Calculated properties

- ordered In0.75Al0.25P (P-43m): HSE06 calculated minimum direct band gap 2.01 eV, calculated band gap including spin-orbit coupling 1.98 eV [experimental value: In0.75Al0.25P (alloy, P63mc): band gap 2.05 eV (nanostructure, 300 K, cathodoluminescence)]
- CsRbNaCl3 (P2_1/m): HSE06 calculated minimum direct band gap 5.99 eV, calculated band gap including spin-orbit coupling 5.98 eV
- RbK2Cu2Cl7 (I4/mmm): HSE06 calculated minimum direct band gap 1.44 eV
- K2SiO3 (Cmce): r2SCAN calculated minimum direct band gap 5.03 eV
- CuSbS2 (Cc): HSE06 calculated minimum direct band gap 1.67 eV, calculated band gap including spin-orbit coupling 1.58 eV, calculated SOC-corrected minimum direct gap 1.64 eV [experimental value: CuSbS2 (Pnma): smallest direct gap 1.45 eV (powder, diffuse reflectance), optical gap 1.4 eV (taken as an indirect edge, at an unstated temperature, by diffuse reflectance, on a powder)]
- LaF3 (P6_3/mmc): HSE06 calculated minimum direct band gap 9.48 eV, calculated band gap including spin-orbit coupling 9.37 eV [experimental value: LaF3 (P-3c1): band gap 9.7 eV, optical gap 10.1 eV (295 K, synchrotron VUV absorption edge)]
- Ho(TeO3)Cl (Pnma): HSE06 (remark: 4f levels left out) calculated minimum direct band gap 5.36 eV, calculated band gap including spin-orbit coupling 5.26 eV, calculated SOC-corrected minimum direct gap 5.33 eV
- BaSiN2 (Cmce): HSE06 calculated minimum direct band gap 4.28 eV, calculated band gap including spin-orbit coupling 4.12 eV [experimental value: band gap 4.1 eV (powder, diffuse reflectance)]
- Rb2SrI2Cl2 (I4/mmm): HSE06 calculated minimum direct band gap 4.95 eV, calculated band gap including spin-orbit coupling 4.62 eV, calculated SOC-corrected minimum direct gap 4.62 eV
- CeNp3O8 (Cmmm): HSE06 calculated minimum direct band gap 2.00 eV
- tetragonal NdVO4: HSE06 (remark: 4f levels left out) calculated minimum direct band gap 4.52 eV [experimental value: band gap 3.72 eV (optical absorption)]
- CaAgBiTe3 (P2_1/m): HSE06 calculated minimum direct band gap 1.56 eV, calculated band gap including spin-orbit coupling 0.53 eV, calculated SOC-corrected minimum direct gap 0.63 eV